Computed values

- tetragonal SiS₂ (#122): PBE lowest q = 0 optical phonon frequency ν_opt (minus sign if imaginary) 114.2 cm⁻¹
- LiLaSn₂O₆ (#121): SevenNet-0 (machine-learned potential) (remark: without LO-TO splitting) top zone-centre optical mode 747 cm⁻¹
- TbFe₂Al (#164): PBE formation energy -0.20 eV atom⁻¹
- Ni₃HgC (#221): optB88-vdW average DOS within approximately ±0.2 eV of the Fermi level 0.813 states/eV per atom
- Ga₂AlAsSb₂ (#44): PET-OMat-S (machine-learned potential) cell volume per atom 27.9 Å^3/atom
- wurtzite InSb: r2SCAN+rVV10 cell volume per atom 34.8 Å^3/atom; vs experimental value: InSb (F-43m): volume 34.12 Å³/atom (diffraction)
- Mn₃Ir (#194), -1.5% uniaxial strain parallel to [1-100]: PET-OMAD-S (machine-learned potential) cell volume per atom 11.2 Å^3/atom
- Hf₃MoC₄ (#166): PET-MAD-S 1.6 (machine-learned potential) formation energy -0.84 eV atom⁻¹
- GeSn₂N₄ (#6), under 4 GPa: r2SCAN average electron effective mass 0.17 m0
- SiGe (#51): PBE cell volume per atom 22.1 Å^3/atom
- AlB2-type MgB₂, +1.5% uniaxial strain parallel to [1-100]: PBE+D4 calculated energy band gap 0.00 eV; vs experimental value: unstrained MgB2 (P6/mmm): band gap 0 eV (a metal, no gap)
- WSSe (Cm), -1.5% uniaxial strain along [010]: HSE06@PBE calculated Eg^dir 1.852 eV; vs experimental value: WSSe (alloy, P63/mmc): optical gap 1.77 eV (1 layer, micro-photoluminescence peak)